Simulation summary

compound	symmetry	system	observed	method	remark	theoretical smallest valence-to-conduction band gap at the same k-point [eV]
galena (lead(II) sulfide)	-	-	smallest direct gap = 0.41 eV (rocksalt, 300 K)	PW91	-	0.479
rhombohedral MgGeSi₂O₆	#146	2D form, 2L	-	rev-vdW-DF2	-	2.214
(010) orthorhombic Al₂AsP surface	#26	film 20.4 angstroms in thickness	-	HSE06@PBE	-	2.342
tetragonal BaZnAsF	#129	-	-	LDA	-	0.149
antifluorite K2PtCl6	Fm-3m	(111) surface, 5.8 Å film	-	HSE06@PBE	-	3.546
Ge4SSeTe2	Cm	(010) surface, 8.0 Å film	-	HSE06@PBE	-	1.177
(010) orthorhombic MgZnO₂ surface	#26	film 16.8 angstroms in thickness	MgZnO2 (alloy, P63mc): band gap = 4.5 eV (film)	r2SCAN+rVV10	-	2.112
SnGe	Pmma	(001) surface, 6.2 Å film, hydrogen-capped	-	r2SCAN+SOC	-	0.909
alpha-quartz silicon dioxide	-	-	SiO2 (P42/mnm): optical gap = 8.75 eV (single crystal, 290 K, optical absorption threshold)	r2SCAN	-	6.875
(101̄0) wurtzite cadmium selenide surface	#186	film 14.9 angstroms in thickness	bulk CdSe (P63mc): band gap = 1.73 eV (bulk)	HSE06@PBE	-	1.824
rhombohedral Y₂ScGaN₄	#160	-	-	HSE06	-	2.402
(010) monoclinic Sc₂TiSiO₇ surface	#8	film 13.0 angstroms in thickness	-	HSE06	-	5.596
monoclinic WMoS₄	#8	2D form, 1L nanosheet	bulk WMoS4 (alloy, P63/mmc): smallest direct gap = 1.85 eV (photoluminescence)	vdW-DF-cx	-	1.835
ilmenite-type MgGeO3	R-3	(0001) surface, 9.2 Å film	bulk MgGeO3 (Pbca): optical gap = 5.68 eV (polycrystal, 295 K, diffuse reflectance)	PBE+rVV10L	-	3.875
(010) monoclinic GaAlAs₂ surface	#8	film 6.0 angstroms in thickness	-	HSE06@PBE	-	1.669
Sc3InN4	I4/mmm	-	-	HSE03	-	1.587
(010) monoclinic In₂GaAl₂As₅ surface	#8	film 4.1 angstroms in thickness	-	HSE06@PBE	-	2.457
(110) tetragonal Pb₂MgSeTe₂ surface	#107	film 6.3 angstroms in thickness	-	PBEsol	-	1.402
Na4ZrCO6	C2	(100) surface, 9.3 Å film	-	PBE0@PBE	-	5.238
monoclinic Ga₅P₂As₃	#8	-	GaAs0.6P0.4 (alloy, F-43m): band gap = 1.91 eV (300 K)	PBEsol+D3	-	0.994
(100) tetragonal zirconium oxysulfide surface	-	film 5.4 angstroms in thickness	-	rSCAN	-	1.958
(112̄0) rhombohedral caesium oxide surface	#166	film 10.7 angstroms in thickness	bulk Cs2O (R-3m): smallest direct gap = 2.2 eV (powder, 4.2 K, optical absorption)	HSE06	-	1.387
2H-MoTe2	P63/mmc	-	smallest direct gap = 1.06 eV (roughly, as the A exciton's energy, at an unstated temperature, by spectroscopic ellipsometry, on exfoliated multilayer flakes)	rSCAN	-	1.066
Mo2Te3S	Cm	sheet, 3 layers	-	HSE06@PBE	-	0.818
zirconium dioxide	-	(001) slab, about 8 Å thick, with sulfur in place of the outermost oxygen	-	PBEsol	-	1.628
trigonal Al₅InSb₆	#157	-	-	r2SCAN	-	1.289
(100) tetragonal tantalum arsenide surface	#109	film 3.5 angstroms in thickness	-	PBEsol	doubtful: the gap is so narrow that the bands may be crossed or inverted	0.145
trigonal AlGa₂As₃	#156	-	-	HSE06@PBE	-	1.542
(010) monoclinic ScCu₂InO₄ surface	#12	film 6.5 angstroms in thickness	-	LDA	-	0.937
α-tin monoselenide	-	2D form, 2L	bulk SnSe (orthorhombic layered Pmcn, Pnma): smallest direct gap = 1.05 eV (300 K, polarised white-light reflection/transmission)	r2SCAN	-	1.296
(112̄0) rhombohedral Li₂NbBiO₆ surface	#148	film 5.2 angstroms in thickness	-	HSE06@PBE	-	2.696
hexagonal tungsten disulphide	#194	2D form, 2L	bulk WS2 (P63/mmc): smallest direct gap = 1.98 eV (300 K, A exciton transition energy, exciton binding not added)	LDA	-	1.861